At the r²SCAN+U level, wolframite-type MgWO4 (P2/c) shows an average volume per atom of 10.9 Å3/atom. As measured, it has a volume of 11.00 Å³/atom (diffraction).

According to r2SCAN, monoclinic As1 Be1 P1 Si1 (#9) has an average volume per atom of 17.8 Å3/atom.

According to PBE0, Ba3SrLa8F32 (P1) has an average volume per atom of 14.6 Å3/atom.

According to r2SCAN, Pd4Au3Pb (I4/mmm) has an average volume per atom of 16.9 Å3/atom.

According to r²SCAN+rVV10, tetragonal Al1 Cu2 La2 (#127) has an average volume per atom of 22.9 Å3/atom.

According to r2SCAN, orthorhombic Al1 Pd2 Sr1 (#59) has an average volume per atom of 22.1 Å3/atom.

At the r2SCAN level, orthorhombic Au5 In1 K3 (#74) shows an average volume per atom of 26.0 Å3/atom. As measured, it has a volume of 25.80 Å³/atom (293 K, diffraction).

According to HSE06, tetragonal ordered CuIn$_{0.5}$Ga$_{0.5}$Te$_2$ (#82) has an average volume per atom of 29.1 Å3/atom.

At the HSE06 level, cubic Hf1 O8 Sr6 (#225) shows an average volume per atom of 17.3 Å3/atom.

According to r2SCAN, LiRh2Si2 (P4/mbm) has an average volume per atom of 13.4 Å3/atom.

At the r2SCAN level, rhombohedral NZP (NaZr$_2$(PO$_4$)$_3$) (#167) shows an average volume per atom of 14.3 Å3/atom. In experiments on it, the volume is 14.15 Å³/atom (diffraction).

At the r2SCAN level, Ho5TeS4 (R-3m) shows an average volume per atom of 22.0 Å3/atom.